DFT results

We ran PBEsol+DMFT on ScTiIrGa in P4mm, tetragonal and found that its largest lasting moment of a d shell in the paramagnet is 0.195 μB, its largest instantaneous moment of a d shell is 1.606 μB and its mass enhancement of the quasiparticles is 1.105.

When Ta2O5 in Cmmm (started as P2/m) is calculated with HSE, the volume is 13.7 Å³ per atom. In the lab, Ta2O5 (Pmmm) shows a volume of 12.73 Å³/atom (diffraction).

When ZnSc2Zr in P4/mmm is calculated with HSE12s+SOC, the calculated band gap is 0.00 eV.

We ran GGA-PBEsol on GeSi₃C₃Sn in R3m, rhombohedral and found that its lowest optical phonon at the zone centre (negative if imaginary) is 75.26 cm⁻¹.

When Li4ZrS4 in I-42m is calculated with PET-OMAD-S+D3(BJ) (machine-learned potential), the volume is 19.9 Å³ per atom.

We ran DD-RSH-CAM on Zn₂Ga₃AlO₈ in R3̄m, rhombohedral (-1.5% biaxial strain in the (0001) plane) and found that its calculated band gap is 6.63 eV.

When Ti₂Al₂CN in Imm2, orthorhombic is calculated with r2SCAN+SOC, the density of states within about 0.2 eV of the Fermi level is 0.471 states/eV per atom.

We ran DD-PBE0 on Li₃PSSe₃ in Cm, monoclinic and found that its calculated band gap is 3.68 eV.

We ran PET-MAD-S 1.6+D3(BJ) (machine-learned potential) on LiInS₂ in P4̄m2, tetragonal and found that its lowest optical phonon at the zone centre (negative if imaginary) is 96.13 cm⁻¹.

We ran DFT-LDA on PbGa₂S₂Se₂ in Cccm, orthorhombic (remark: doubtful: it includes the strain energy of another functional's geometry) and found that its formation energy is -0.63 eV per atom.

When TiPt₂Ga in P6₃/mmc, hexagonal is calculated with r²SCAN, the lowest optical phonon at the zone centre (negative if imaginary) is 45.02 cm⁻¹.

We ran PET-OMat-S (machine-learned potential) on HfMo₅Ga₂ in P4̄m2, tetragonal and found that its lowest optical phonon at the zone centre (negative if imaginary) is 110.8 cm⁻¹.

When Sc₃Au₂Rh in P4/mmm, tetragonal is calculated with DFT-LDA (remark: doubtful: it includes the strain energy of another functional's geometry), the formation energy is -0.87 eV per atom.

We ran vdW-DF2 on HfSSe in P3m1, trigonal (at 8 GPa) and found that its calculated smallest direct gap is 0.977 eV.

When Zr₂Co₂Cu in Immm, orthorhombic is calculated with GGA-PBEsol (remark: without LO-TO splitting), the highest zone-center phonon frequency is 270 cm⁻¹.

When TaTiW in Imma, orthorhombic is calculated with r²SCAN, the density of states within about 0.2 eV of the Fermi level is 0.964 states/eV per atom, the Drude plasma energy (mean over directions) is 3.471 eV and the resistivity times mean free path, ρλ (mean over directions) is 11.89 10⁻¹⁶ Ω m².

When SnTe in Pnma (-3% biaxial strain in the (100) plane, other dimensions held) is calculated with HISS+SOC, the calculated band gap is 0.00 eV. When unstrained SnTe (phase not stated) is measured, the band gap is 0.3 eV (4 K, approximate).

When BiInS3 in Cmc21 is calculated with rVV10, the calculated band gap is 1.42 eV. Measurements on BiInS3 (Pnma) find a band gap of 1.3 eV (film, 500 nm, optical absorption).

We ran HSEsol+SOC on TaPt₄ in I4/m, tetragonal and found that its volume is 15.1 Å³ per atom.

We ran GGA-PBEsol on TiRu5 in P-62m and found that its resistivity times mean free path, ρλ (along c) is 5.723 10⁻¹⁶ Ω m².

When Zr2Cu3In2 in R-3m is calculated with BEEF-vdW, the formation energy is -0.05 eV per atom.

We ran RPA@r2SCAN on La₂SeSHF in P3m1, trigonal (1 + 1 superlattice) and found that its formation energy is -2.50 eV per atom.

When InAl₃SbAs₃ in P3m1, trigonal (+1.5% biaxial strain in the (10-10) plane) is calculated with r2SCAN+SOC, the calculated smallest direct gap is 0.589 eV.

When Ga₂Al₂N₃Sb in Cm, monoclinic is calculated with HSE, the formation energy is -0.31 eV per atom.